GdCd₃ (space group P6₃/mmc), (101̄0) surface plane, 11.4 Å thick layer by DFT-HSE06 => calculated band gap 0.00 eV
Ti4IrCu, (110) film, about 8 Å thick, with Ag for the outermost Cu by DFT-HSE06 => calculated band gap 0.00 eV
Na2BeGeCl6 (space group R3) by GW (G0W0 from PBE) => calculated band gap 6.22 eV
Mg₆Y₆PdPtAg₂Al₂ (space group P6̄) by HSEsol => calculated band gap 0.00 eV
Zr₆SiSb₂ (space group P6̄2m), (101̄0) surface plane, 13.0 Å thick layer by DFT-r2SCAN => calculated band gap 0.00 eV
TiMo (space group Pmmn) by DFT-PBEsol => calculated band gap 0.00 eV
Ti₃Nb₂Cr₂ (space group C2/m) by DFT-r2SCAN => calculated band gap 0.00 eV
Sr₄Ag₃AuBi₄ (space group P4̄3m) by DFT-PBEsol => calculated band gap 0.00 eV
In3GaPSb3 (space group R3m), (11-20) surface, 11.1 Å film by DFT-r2SCAN => calculated band gap 0.90 eV
6H-PbI₂ by DFT (LDA) => calculated band gap 2.06 eV; vs lab value: PbI2 (P-3m1): band gap 2.3 eV
BaZrN2 (space group P4/nmm), (100) surface, 10.3 Å film by HLE17 => calculated band gap 1.87 eV; vs lab value: bulk BaZrN2 (P4/nmm): band gap 1.97 eV (polycrystal, optical absorption edge)
Pd₂Cu₂Sn (space group C2/m), (110) surface plane, 10.1 Å thick layer by DFT-r2SCAN => calculated band gap 0.00 eV
In₂S₃ (space group R3̄c) by DFT (LDA) => calculated band gap 0.28 eV; vs lab value: In2S3 (β, I41/amd): band gap 2.0 eV
Pb₃Sn₂S₂Te₃ (space group Cm), (010) surface plane, 6.5 Å thick layer by DFT-HSE06 => calculated band gap 0.72 eV
Sc₄AsSe₄ (space group I4/m) by BEEF-vdW => calculated band gap 0.00 eV
W₃Au (space group Pm3̄n) by optB88-vdW => calculated band gap 0.00 eV
ordered Sn₀.₇₅Si₀.₂₅O₂ (space group P3m1) by DFT-HSE06 => calculated band gap 3.91 eV
Mg3V2O8 (space group R-3m) by HSEsol => calculated band gap 5.09 eV; vs lab value: Mg3V2O8 (Cmce): optical gap 3.85 eV (fundamental absorption boundary, optical absorption)
Ba₅Ta₂Nb₂O₁₅ (space group P3m1) by DD-PBE0 => calculated band gap 4.56 eV
La2GeI2 (space group R-3m), sheet, 3 layers by r2SCAN+D3(BJ) => calculated band gap 0.64 eV
SrZn₂Ge₂ (space group P4/nmm), (100) surface plane, 6.5 Å thick layer by rev-vdW-DF2 => calculated band gap 0.00 eV; vs lab value: bulk SrZn2Ge2 (I4/mmm): band gap 0 eV (metallic, no gap)
NaLaTiO4 (space group P4/nmm), (100) surface, 5.6 Å film by DFT-r2SCAN => calculated band gap 2.68 eV
SrS3 (space group P-421m), (100) surface, 6.7 Å film by evGW0@PBEsol => calculated band gap 3.78 eV
PtS2Cl2 (space group C2/m) by vdW-DF2 => calculated band gap 0.70 eV
Ru₄Ir₄Co, (100)-oriented film, ~8 Å thick, indexed on the ordered crystal's axes, outermost Ir replaced by Pt by PBEsol+DMFT => calculated band gap 0.00 eV
MgAg₂GeS₄ (space group I4̄), (100) surface plane, 14.1 Å thick layer by DFT (LDA) => calculated band gap 1.12 eV
MgLuAlO₄ (space group R3m), (112̄0) surface plane, 8.4 Å thick layer by HISS => calculated band gap 5.63 eV
Rh₄NiSi₂ (space group R3̄m) by r2SCAN+rVV10 => calculated band gap 0.00 eV
V₂W₆Sn (space group Immm) by DFT-PBEsol => calculated band gap 0.00 eV
HgSe (space group Pmmn), (100) surface, 6.5 Å film by HISS+SOC => calculated band gap 1.69 eV; vs lab value: bulk HgSe (F-43m): band gap 0.0 eV (zero-gap material)
MnCo₄Ni₄, (100)-oriented film, ~11 Å thick, indexed on the ordered crystal's axes, outermost Ni replaced by Pd by DFT-HSE06 => calculated band gap 0.00 eV
ordered CdS₀.₄Se₀.₆ (space group I4̄m2), (100) surface plane, 6.3 Å thick layer by DFT-HSE06 => calculated band gap 2.37 eV